DFT results

MS2 run on rock-salt YbS (Fm-3m) finished: C33 = 199 GPa, C44 = 41.7 GPa, C66 = 41.7 GPa
DFT (LDA) run on rutile manganese(II) fluoride finished: C33 = 176 GPa, C44 = 26.2 GPa, C66 = 74.1 GPa [measured: C33 169.1 GPa (single crystal, 200 K, ultrasonic velocity), C44 30 GPa (rutile, single crystal, ultrasonic light diffraction), C66 74.42 GPa (single crystal, 200 K, ultrasonic velocity)]
B3LYP run on β-iron monoboride (Pnma) finished: C33 = 254 GPa, C44 = 114 GPa, C66 = 108 GPa
vdW-DF3-opt2 run on magnesite (magnesium carbonate) finished: C33 = 152 GPa, C44 = 56.9 GPa, C66 = 92.3 GPa [measured: C33 156 GPa (ultrasonic), C44 54.8 GPa (magnesite), C66 93 GPa (Brillouin scattering)]
rev-vdW-DF2 run on Ru3Ba4O10 (Cmce) finished: C33 = 162 GPa, C44 = 49.0 GPa, C66 = 42.9 GPa
LAK run on calcite calcium carbonate (R-3c) finished: C33 = 94.6 GPa, C44 = 37.5 GPa, C66 = 49.8 GPa [measured: C33 84 GPa (calcite), C44 32.69 GPa (calcite, single crystal, 300 K), C66 43.3 GPa (calcite, single crystal)]
B3LYP run on cobalt triantimonide skutterudite finished: C33 = 176 GPa, C44 = 54.5 GPa, C66 = 54.5 GPa
revPBE+D3 run on fluorite-type Ga2Au finished: C33 = 100 GPa, C44 = 22.4 GPa, C66 = 22.4 GPa
DFT-r2SCAN run on chalcopyrite ZnGeP2 (I-42d) finished: C33 = 136 GPa, C44 = 71.3 GPa, C66 = 70.1 GPa
HSE06+D3 run on alpha-calcium fluoride finished: C33 = 173 GPa, C44 = 35.1 GPa, C66 = 35.1 GPa [measured: C44 33.8 GPa (single crystal, 295.5 K), C66 33.8 GPa (fluorite, single crystal)]
r2SCAN+D4 run on rocksalt silver bromide finished: C33 = 72.4 GPa, C44 = 7.2 GPa, C66 = 7.2 GPa [measured: C44 7.2 GPa (rock-salt, single crystal, 300 K)]
revPBE+D3 run on benitoite-type TiBaSi3O9 finished: C33 = 205 GPa, C44 = 53.0 GPa, C66 = 58.3 GPa
DFT-r2SCAN run on Fe7C3 (Pnma) finished: C33 = 392 GPa, C44 = 98.2 GPa, C66 = 66.0 GPa
DFT (LDA) run on fluorite thorium dioxide finished: C33 = 386 GPa, C44 = 86.3 GPa, C66 = 86.3 GPa [measured: C44 79.48 GPa (fluorite, single crystal, 300 K, time-domain Brillouin scattering)]
r2SCAN+D3 run on rutile SnO2 (P42/mnm) finished: C33 = 444 GPa, C44 = 101 GPa, C66 = 209 GPa [measured: C33 449.6 GPa (cassiterite (rutile structure), 298 K), C44 103.1 GPa (single crystal, 300 K), C66 207.4 GPa (single crystal)]
BLYP run on cadmoselite (cadmium selenide) finished: C33 = 67.2 GPa, C44 = 12.8 GPa, C66 = 14.2 GPa [measured: C33 83.6 GPa (single crystal, 298 K), C44 13.2 GPa, C66 14.4 GPa (wurtzite, single crystal)]
vdW-DF3-opt2 run on γ-Ge3N4 (Fd-3m) finished: C33 = 361 GPa, C44 = 219 GPa, C66 = 219 GPa
HSEsol run on lithium iodide (Fm-3m) finished: C33 = 39.8 GPa, C44 = 15.6 GPa, C66 = 15.6 GPa [measured: C44 13.5 GPa (single crystal, 298 K)]
DFT-PBE run on fcc platinum finished: C33 = 306 GPa, C44 = 57.9 GPa, C66 = 57.9 GPa [measured: C44 77 GPa (fcc)]
PBE+D3 run on Ti2CS (P6_3/mmc) finished: C33 = 381 GPa, C44 = 183 GPa, C66 = 126 GPa
HSEsol run on B2 AgMg (Pm-3m) finished: C33 = 88.9 GPa, C44 = 55.5 GPa, C66 = 55.5 GPa [measured: C44 48 GPa (B2, single crystal, 298 K)]
revTPSS run on gillespite I (FeBaSi4O10) finished: C33 = 87.8 GPa, C44 = 16.0 GPa, C66 = 41.8 GPa
r2SCANh run on akimotoite (magnesium metasilicate) finished: C33 = 386 GPa, C44 = 112 GPa, C66 = 160 GPa [measured: C33 382 GPa (ilmenite, single crystal), C44 104 GPa (single crystal, Brillouin spectroscopy at room conditions), C66 152 GPa (ilmenite, single crystal)]
vdW-DF-cx run on hcp Dy (P63/mmc) finished: C33 = 90.5 GPa, C44 = 24.6 GPa, C66 = 26.3 GPa [measured: C33 79 GPa (single crystal, 300 K), C44 24.3 GPa (single crystal), C66 26.4 GPa (hexagonal, single crystal, 4.2 K)]